## NbC (niobium monocarbide) (space group P4/mmm)
r2SCAN results
volume: 12 Å3/atom
experiment: NbC (Fm-3m): volume 11.16 Å³/atom (diffraction)

## Mo2Te3Se (space group P-6m2)
r2SCAN+rVV10 results
volume: 24 Å3/atom

## CuZn26O27 (space group I4/mmm)
r2SCANh results
volume: 10 Å3/atom

## LuScCl6 (space group R-3)
r2SCAN results
volume: 26 Å3/atom

## chalcopyrite BeGeN2
HSE06 results
volume: 9 Å3/atom

## NdSmAl2O6 (space group R32)
r2SCAN results
volume: 10 Å3/atom

## Li3RhH(C6H3O3N)(C6H4O3N)3·4H2O (space group P1)
r2SCAN+D4 results
volume: 9 Å3/atom

## CaW6O12 (space group R-3)
r2SCAN results
volume: 13 Å3/atom

## Rb3Ba5TiNb3O15(O2) (space group P1)
r2SCAN results
volume: 18 Å3/atom

## Ti6TaPd9 (space group Fmmm)
r2SCAN results
volume: 16 Å3/atom

## Cu3PSe3S (space group Pmn21)
r2SCAN results
volume: 20 Å3/atom

## CaYbS2 (space group R-3m)
r2SCAN results
volume: 22 Å3/atom

## Ba4Pd (space group Cmcm)
r2SCAN results
volume: 53 Å3/atom

## K2CdSnO4 (space group I-4)
r2SCAN results
volume: 18 Å3/atom

## Ca2As (space group I4/mmm), treated as non-magnetic
r2SCAN results
volume: 27 Å3/atom

## Ag5Ga (space group P-62m)
r2SCAN results
volume: 17 Å3/atom